{"formula": "pyrite-type rhodium diselenide", "xc": "vdW-DF2", "net magnetic moment [μB/atom]": 0.00}
{"formula": "δ-NaAsSe2", "xc": "PBEsol", "formation energy [eV/atom]": -0.51}
{"formula": "cubic IrCr3", "sg": "Pm-3n", "xc": "PBE+D3", "lattice constant a [Å]": 4.621, "experimental value": "a = 4.668 Å (A15)"}
{"formula": "AgTaO3", "sg": "R3c", "case": "on the r2SCAN structure", "xc": "G₀W₀@PBE", "theoretical least direct gap [eV]": 3.60}
{"formula": "CsCl-type RuTi", "xc": "PET-MAD (a learned potential that was trained on r2SCAN), at its own relaxed structure and not DFT's", "volume [Å³/atom]": 14.5, "experimental value": "volume 14.42 Å³/atom (diffraction)"}
{"formula": "D022 Pt3V", "xc": "vdW-DF2", "remark": "in its own antiferromagnetic order", "net magnetic moment [μB/atom]": 0.00, "experimental value": "saturation moment per atom 0.025 μB (4.2 K, high-field magnetization to 150 kOe)"}
{"formula": "cubic silicon pyrophosphate", "sg": "Pa-3", "xc": "rVV10", "formation energy [eV/atom]": -2.29}
{"formula": "TiP-type molybdenum monocarbide", "xc": "HSE06+D3", "elastic constant C33 [GPa]": 544, "elastic constant C44 [GPa]": 168, "elastic constant C66 [GPa]": 212}
{"formula": "monoclinic mercurous sulfate", "sg": "P2/c", "xc": "SCAN", "lattice constant a [Å]": 6.272, "lattice constant b [Å]": 4.440, "lattice constant c [Å]": 8.386, "cell angle β [degrees]": 91.61, "experimental value": "a = 6.28, b = 4.427, c = 8.367 Å (X-ray diffraction, on the paper's own axes)"}
{"formula": "K2Cd(CN)4", "sg": "Fd-3m", "xc": "PBE+D3", "volume [Å³/atom]": 24.3, "experimental value": "volume 24.06 Å³/atom (diffraction)"}
{"formula": "C49 zirconium disilicide", "xc": "optB86b-vdW", "lattice constant a [Å]": 3.696, "lattice constant b [Å]": 14.768, "lattice constant c [Å]": 3.672, "experimental value": "a = 3.697, b = 14.74, c = 3.666 Å (powder, Debye-Scherrer X-ray diffraction, on the paper's own axes)"}
{"formula": "zircon-type lutetium orthovanadate", "xc": "optB88-vdW", "lattice constant a [Å]": 7.056, "lattice constant c [Å]": 6.252, "experimental value": "a = 7.027, c = 6.231 Å (295 K, powder XRD)"}
{"formula": "wolframite indium niobate", "xc": "revPBE", "bulk modulus [GPa]": 152, "experimental value": "bulk modulus 179 GPa (powder, synchrotron X-ray diffraction under pressure)"}
{"formula": "tetragonal AgHf", "sg": "P4/nmm", "xc": "PBEsol", "formation energy [eV/atom]": -0.15}
{"formula": "half-Heusler CoHfSb", "xc": "vdW-DF3-opt2", "elastic constant C33 [GPa]": 286, "elastic constant C44 [GPa]": 74.5, "elastic constant C66 [GPa]": 74.5}
{"formula": "KFeO2", "sg": "Pbca", "xc": "revPBE+D3", "spin moment of Fe [μB]": 3.22, "experimental value": "ordered moment 3.91 μB (for Fe)"}